First-principles data

Ag3AsSe3 in R3c was studied in rSCAN (remark: doubtful: it includes the strain energy of another functional's geometry), where its formation energy equals -0.1 eV/atom. Experiment gives Ag3AsSe3 (R3c) a formation enthalpy of -101.8 kJ/mol (powder, 298 K, EMF with solid electrolyte).
Within rev-vdW-DF2, As2SeSBr2 in Pm is found to have a formation energy of -0.4 eV/atom.
Within DFT-PBEsol, Bi2RuO6 in C2/m, No. 12 (+0.8% biaxial strain in the (100) plane) is found to have a volume of 13 Å³/atom.
Within DFT-PBEsol, CdPb4S4Se in R3m (+1.5% uniaxial strain along [11-20]) is found to have a volume of 25 Å³/atom.